Calculated properties

When weberite-type Y3TaO7 [C222_1] is calculated with MACE-MPA-0 (machine-learned potential), the atomic volume is 14 Å^3/atom. When it is measured, the volume is 13.17 Å³/atom (diffraction).